{"compound": "platinum monosilicide", "space_group": "I4/mcm", "method": "SevenNet-l3i5 (machine-learned potential)", "ΔHf [eV per atom]": -0.60, "expt.": "PtSi (Pnma): formation enthalpy = -120 kJ/mol (298.15 K)"}
{"compound": "GaIn5Cu2P4S4", "space_group": "I-42m", "method": "r²SCAN", "ΔHf [eV per atom]": -0.51}
{"compound": "Co2La2O5", "space_group": "C2/c", "method": "r²SCAN", "ΔHf [eV per atom]": -2.52}
{"compound": "GaCd2LiS4", "space_group": "I-42m", "method": "PBEsol", "ΔHf [eV per atom]": -0.84}
{"compound": "SrCaIn2Al2Se8", "space_group": "P422", "method": "r²SCAN", "ΔHf [eV per atom]": -1.31}
{"compound": "GaSr2SiN", "space_group": "P21/m", "method": "AM05", "remark": "doubtful: it includes the strain energy of another functional's geometry", "ΔHf [eV per atom]": -0.74}
{"compound": "Hf4SeS3Te4", "space_group": "Cm", "method": "rev-vdW-DF2", "ΔHf [eV per atom]": -1.21}
{"compound": "ScB4", "space_group": "P4/mbm", "method": "HSE06", "remark": "doubtful: it includes the strain energy of another functional's geometry", "ΔHf [eV per atom]": -0.51}